Calculations on the (11-20) surface of ScO (space group R-3m) (4.9 Å film) with HSE06 (remark: doubtful: it includes the strain energy of another functional's geometry) yield a surface energy γ of 1.25 J/m².
Calculations on N substituting for S (10-fold site) in Sr2Sb2O2S3 (space group C2/m) (1 in 9) with HSE06 yield a calculated maximum gap around the Fermi energy of 1.202 eV and a calculated HOMO-LUMO gap of 0.000 eV. Experiment gives undoped Sr2Sb2O2S3 (P21/c) a band gap of 2.44 eV (powder, diffuse reflectance).
With PBEsol, we obtain for the Y5CuIn4 (110) surface (space group P4/mmm) (4.9 Å film) a surface energy γ of 1.01 J/m².
With PBEsol, we obtain for Zr5RhZn4 (space group P4/mmm) a bulk elastic modulus of 128 GPa.